[HSE] BiSbSe3, sheet, +1% in-plane biaxial strain: calculated smallest direct gap = 1.457 eV
[HSE06@PBE] Ba2SrPbHf4O12 (I4/mmm): calculated smallest direct gap = 5.537 eV
[GGA-PBEsol] InGa5P3As3 (Cm): calculated smallest direct gap = 0.645 eV
[SCAN] BST 50/50 (Fm-3m), under uniaxial strain of -4.5% in the [111] direction, other dimensions fixed: calculated smallest direct gap = 2.103 eV; vs measured: BaSrTi2O6 (alloy, Pm-3m): smallest direct gap 3.96 eV (film, optical transmittance)
[optB86b-vdW] strontium lead titanium oxide SrPbTi2O6 (I4mm): calculated smallest direct gap = 2.106 eV
[HSE06@PBE] AlSiGeTaO8 (I-4m2), +1% biaxial strain in the (001) plane, other dimensions held: calculated smallest direct gap = 5.813 eV
[PBEsol0] ordered InSb0.25As0.75 (P3m1), under biaxial strain of -0.8% in the (0001) plane: calculated smallest direct gap = 0.737 eV
[revPBE] zinc monosulfide (P3m1): calculated smallest direct gap = 2.155 eV; vs measured: ZnS (sphalerite, F-43m): band gap 3.6 eV
[r²SCAN] laurite (ruthenium(IV) sulfide): calculated smallest direct gap = 1.168 eV; vs measured: smallest direct gap 1.85 eV
[GGA-PBE] lithium molybdenum chromium oxide Li4MoCrO8 (Amm2), under uniaxial strain of -2.4% in the [010] direction, other dimensions fixed: calculated smallest direct gap = 2.730 eV
[GW (G0W0 from PBEsol)] half-Heusler TiPtGe, under biaxial strain of +1.6% in the (001) plane: calculated smallest direct gap = 2.001 eV
[GGA-PBEsol] sodium thallium zinc fluoride NaTlZn2F6 (Pmm2), at a pressure of 7.5 GPa: calculated smallest direct gap = 4.168 eV